DFT results

Crystal & Space group & System & Theory & Remark & Result & experiment \\
\hline
Ta3Ru & P4/mmm & -1.5% biaxial strain in the (001) plane & PBEsol & - & density of states within about 0.2 eV of the Fermi level 0.464 states/eV per atom; mean Fermi velocity 5.360 10⁵ m/s; energy relative to the unstrained cell 9.921 meV/atom; mean in-plane stress, positive in tension -6.387 GPa & - \\
LaMnTiSn$_2$ & No. 119 & - & mBEEF & doubtful & density of states within about 0.2 eV of the Fermi level 0.667 states/eV per atom; spin polarisation near the Fermi level -28.71 %; largest spin moment on one atom 3.738 μB & - \\
ScP & No. 194 & - & r2SCAN & - & density of states within about 0.2 eV of the Fermi level 0.120 states/eV per atom; shear modulus (Hill average) 69.07 GPa; Young's modulus (Hill average) 168.8 GPa; elastic constant C11 173.0 GPa; elastic constant C12 59.94 GPa; elastic constant C13 52.75 GPa & - \\
PtFe & No. 166 & - & r²SCAN+SOC & - & density of states within about 0.2 eV of the Fermi level 0.793 states/eV per atom; largest spin moment on one atom 3.129 μB; largest orbital moment on one atom, in size 0.077 μB & PtFe (P4/mmm): ordered moment = 2.8 μB (for Fe) \\
rock-salt InP & - & +1.6% [110] uniaxial strain & HSE03 & - & density of states within about 0.2 eV of the Fermi level 0.459 states/eV per atom; mean Fermi velocity 7.756 10⁵ m/s & - \\
NiAs-type ScTe & - & uniaxial strain ∥ [11$\bar{2}$0]: -2.4%, transverse dimensions constant & PBEsol+SOC & - & density of states within about 0.2 eV of the Fermi level 0.825 states/eV per atom & - \\
LuGa$_2$Al$_2$ & No. 139 & ε$_{biax}$ = +2% in the (001) plane & AM05 & - & density of states within about 0.2 eV of the Fermi level 0.462 states/eV per atom & - \\
Ca2Pd3O5 & Cmmm & at 15 GPa & optB88-vdW & doubtful & density of states within about 0.2 eV of the Fermi level 0.469 states/eV per atom & - \\
LuWO$_4$ & No. 65 & - & r2SCAN & - & density of states within about 0.2 eV of the Fermi level 0.421 states/eV per atom; shear modulus (Hill average) 84.21 GPa; Young's modulus (Hill average) 222.4 GPa; Poisson's ratio (Hill average) 0.321; longitudinal speed of sound in a polycrystal 5.844 km/s; transverse speed of sound in a polycrystal 3.002 km/s & - \\
Hf$_4$PbC$_2$As & No. 187 & - & rMS-RPBEl & - & density of states within about 0.2 eV of the Fermi level 0.271 states/eV per atom & - \\
ZrAl3-type Pd3In & I4/mmm & +1% biaxial strain in the (001) plane, other dimensions held & vdW-DF2 & doubtful: the average over energy may be far from the value at the Fermi level itself, and can even change the other way & density of states within about 0.2 eV of the Fermi level 0.355 states/eV per atom & - \\
Sr2MnNbO6 & I4/m & - & AM05 & - & density of states within about 0.2 eV of the Fermi level 0.099 states/eV per atom; spin polarisation near the Fermi level 87.57 %; largest spin moment on one atom 3.089 μB & - \\
Fe$_2$Co$_3$Pt$_2$Ni & No. 119 & - & PBEsol & - & density of states within about 0.2 eV of the Fermi level 0.978 states/eV per atom; spin polarisation near the Fermi level -50.30 %; largest spin moment on one atom 2.830 μB & - \\
CuMoF$_6$ & No. 148 & - & r2SCAN & - & density of states within about 0.2 eV of the Fermi level 0.532 states/eV per atom; spin polarisation near the Fermi level 100 %; largest spin moment on one atom 1.391 μB & - \\
Ni$_3$AgCu$_2$Au$_2$ & No. 160 & - & r2SCAN & - & density of states within about 0.2 eV of the Fermi level 0.756 states/eV per atom & - \\
Fe$_6$AlGe & No. 187 & FM spin arrangement & optB88-vdW & - & density of states within about 0.2 eV of the Fermi level 0.672 states/eV per atom; spin polarisation near the Fermi level -20.39 %; largest spin moment on one atom 2.124 μB & - \\